Calculated properties

According to DFT-r2SCAN, ZrZn2Ga in P4/mmm has a bulk modulus of 112 GPa.

At the DFT-PBEsol level, Mg6Ir in Cmcm shows a bulk modulus of 55 GPa.

According to r²SCAN+rVV10, Al2BiSb in I-42d has a bulk modulus of 52 GPa.

According to DFT-PBEsol, La3Zn2Sn2 in Immm has a bulk modulus of 59 GPa.

In experiments on Al4SiO8 (mullite, Pbam), the bulk modulus is 166.5 GPa (single crystal, 298 K, derived from single-crystal elastic constants, resonant ultrasound spectroscopy). At the DFT-r2SCAN level, Al4SiO8 in C2/m shows a bulk modulus of 204 GPa.

At the DFT-r2SCAN level, CdNi4O8 in R-3m shows a bulk modulus of 116 GPa.

According to DFT-r2SCAN, ZrVFe in Amm2 has a bulk modulus of 125 GPa.

Experimentally, Sr2VO4 (I4/mmm) has a bulk modulus of 135 GPa (powder, Vinet fit). At the DFT-r2SCAN level, α-Sr2VO4 shows a bulk modulus of 148 GPa.

At the DFT-r2SCAN level, Ti4AgIn in Cmmm shows a bulk modulus of 109 GPa.

At the DFT-r2SCAN level, ZnGa2GeN4 in Pmn21 shows a bulk modulus of 192 GPa.

At the r²SCAN+rVV10 level, Li3La3In8 in Immm shows a bulk modulus of 49 GPa.

According to DFT-r2SCAN, Ni3Pt4 in R3 has a bulk modulus of 222 GPa.

According to r²SCAN+rVV10, K2PbTe2 in C2/c has a bulk modulus of 16 GPa.

According to DFT-r2SCAN, Zr2CH in P3m1 has a bulk modulus of 155 GPa.

At the DFT-r2SCAN level, Sm2CuS in Cmcm shows a bulk modulus of 79 GPa.

At the r²SCAN+rVV10 level, LaZn3As3 in Pnma shows a bulk modulus of 73 GPa.

According to DFT-r2SCAN, Hf4Al3C6 in P6_3/mmc has a bulk modulus of 217 GPa.

According to DFT-r2SCAN, TaFe4Ir in P3m1 has a bulk modulus of 205 GPa.

According to r²SCAN+U, MgMnTi2O6 in R3 has a bulk modulus of 177 GPa.

At the DFT-r2SCAN level, Y6Co2In in Immm shows a bulk modulus of 54 GPa.

According to DFT-r2SCAN, Ga2Al2SiO8 in C2/m has a bulk modulus of 193 GPa.

According to r²SCAN+rVV10, CdC6O4N2H2 in P2_1/c has a bulk modulus of 28 GPa.

According to DFT-r2SCAN, Ti3Nb2C5 in C2/m has a bulk modulus of 282 GPa.

At the DFT-r2SCAN level, Sr2NiRh in Amm2 shows a bulk modulus of 44 GPa.

At the DFT-r2SCAN level, Ba24RuMo7O48 in P-1 shows a bulk modulus of 94 GPa.

According to r²SCAN+D4, HgAs in P-3m1 has a bulk modulus of 24 GPa.

According to r²SCAN+rVV10, BaGeTeO6 in P312 has a bulk modulus of 110 GPa.

At the r²SCAN+rVV10 level, Hf4CuSi4 in C2/m shows a bulk modulus of 164 GPa.

According to DFT-r2SCAN, NaGeTaO5 in C2/c has a bulk modulus of 91 GPa.

According to DFT-r2SCAN, TiTaN2 in P4/mmm has a bulk modulus of 327 GPa.

According to DFT-r2SCAN, Ag2CuTaTe4 in P-42m has a bulk modulus of 24 GPa.

At the r²SCAN+rVV10 level, Cu2Al2Te3Se in C2 shows a bulk modulus of 62 GPa.